Computed values

VNaO3 (R-3) by the learned potential PET-OMATPES, at its own relaxed structure and not DFT's => volume in a learned potential, at its own relaxed structure 18.88 Å³ per atom, formation energy in a learned potential, at its own relaxed structures -2.375 eV per atom, energy above rivals in a learned potential, at its own relaxed structures 73 meV per atom; vs experiment: VNaO3 (C2/c): formation enthalpy = -1145.8 kJ/mol, or -2.3751 eV/atom (298 K); VNaO3 (Cc): volume = 13.74 Å³/atom (diffraction)